Calculated properties

When hexagonal ZnBaCO3F2 in P63/m (under biaxial strain of -1.5% in the (10-10) plane) is calculated with PET-OMat-S (machine-learned potential), the volume per atom is 13 Å³/atom. As measured, unstrained ZnBaCO3F2 (P63/m) has a volume of 12.56 Å³/atom (diffraction).

When trigonal ordered Sn0.75Si0.25 in P3m1 (under biaxial strain of -1% in the (0001) plane) is calculated with PBE, the volume per atom is 32 Å³/atom.

We ran PBE on tetragonal Ga3Cd2CoHo in P-4m2 and found that its volume per atom is 20 Å³/atom.

When tetragonal CoMnSr2O6 in P4/mmm is calculated with MACE-MPA-0 (machine-learned potential), the volume per atom is 12 Å³/atom.

We ran PBE+U on orthorhombic Cr2Ti2CaO9 in Pmmn and found that its volume per atom is 13 Å³/atom.

We ran PBE+D3(BJ) on hexagonal Ga3NSe3 in P-62m and found that its volume per atom is 28 Å³/atom.

We ran PBEsol on monoclinic Fe2Mn in C2/m and found that its volume per atom is 10 Å³/atom.

When orthorhombic Nb2BiAuO6 in Pmm2 is calculated with PBEsol, the volume per atom is 13 Å³/atom.

When monoclinic GeC in Cm (under uniaxial strain of +2.4% in the [010] direction) is calculated with PBEsol, the volume per atom is 13 Å³/atom.

When t-Te (under uniaxial strain of +0.75% in the [11-20] direction) is calculated with PBE+rVV10L, the volume per atom is 34 Å³/atom. Measurements on unstrained Te (P3121) find a volume of 33.94 Å³/atom (diffraction).

We ran PBE on rhombohedral MgBaC2O6 in R-3m (under biaxial strain of +0.75% in the (10-10) plane) and found that its volume per atom is 13 Å³/atom. Experimentally, unstrained MgBaC2O6 (R-3m) has a volume of 12.21 Å³/atom (diffraction).

When HfTiTaN3 in P-3m1 (P-3m1 order with 0% unlike pairs) is calculated with LDA, the volume per atom is 10 Å³/atom.

We ran optB86b-vdW on tetragonal AlMn3 in I4/mmm (under biaxial strain of +1% in the (001) plane) and found that its volume per atom is 12 Å³/atom.

We ran SevenNet-0 (machine-learned potential) on tetragonal Zn4Sb2S in P4/mmm and found that its volume per atom is 23 Å³/atom.

When hexagonal BP in P63/mmc is calculated with rev-vdW-DF2, the volume per atom is 16 Å³/atom. As measured, BP (F-43m) has a volume of 11.68 Å³/atom (diffraction).

We ran PBE on hexagonal Fe3LaSi2 in P6/mmm (remark: not the ground state) and found that its volume per atom is 15 Å³/atom.

We ran PBEsol on rhombohedral PbZnSe2 in R-3m and found that its volume per atom is 23 Å³/atom.

We ran r2SCAN on YGaN2 in P3m1 and found that its volume per atom is 15 Å³/atom.

When trigonal Be2MgP2 in P-3m1 is calculated with PET-OMat-S (machine-learned potential), the volume per atom is 14 Å³/atom.

When rhombohedral Sb in R-3m (under biaxial strain of -0.75% in the (10-10) plane) is calculated with PBEsol, the volume per atom is 30 Å³/atom. Experiment gives unstrained Sb (R-3m) a volume of 29.99 Å³/atom (78 K, diffraction).

When orthorhombic InB7N8 in Cmm2 (pressurized to 2 GPa) is calculated with rev-vdW-DF2, the volume per atom is 9 Å³/atom.

When face-centered cubic Ru is calculated with LDA, the volume per atom is 13 Å³/atom. As measured, Ru (P63/mmc) has a volume of 13.57 Å³/atom (diffraction).

When tetragonal GaAl3Sc2N6 in P4mm is calculated with SevenNet-0 (machine-learned potential), the volume per atom is 10 Å³/atom.

We ran PBEsol on tetragonal TaAlBa2O6 in P4/mmm and found that its volume per atom is 13 Å³/atom.

When ZrWTi2C4 in R-3m (-1.5% biaxial strain in the (0001) plane) is calculated with r2SCAN, the volume per atom is 11 Å³/atom.

We ran LDA on SiGe5N8 in Pm and found that its volume per atom is 12 Å³/atom.

We ran rVV10 on SnTiS2Se2 in P3m1 (+1% biaxial strain in the (0001) plane) and found that its volume per atom is 24 Å³/atom.

We ran rSCAN on fluorite MgF2 in Fm-3m and found that its volume per atom is 10 Å³/atom. Experimentally, MgF2 (P42/mnm) has a volume of 10.73 Å³/atom (diffraction).

When hexagonal ReMoSe4 in P-6m2 is calculated with LDA, the volume per atom is 19 Å³/atom.

We ran PBE+U on triclinic PdMn3Na2O6 in P-1 and found that its volume per atom is 15 Å³/atom.

When rhombohedral ordered W0.75Mo0.25 in R-3m (under biaxial strain of +1% in the (0001) plane) is calculated with r2SCAN, the volume per atom is 16 Å³/atom.

We ran PBE on orthorhombic WTaN2 in Pmm2 (under biaxial strain of +2% in the (010) plane) and found that its volume per atom is 11 Å³/atom.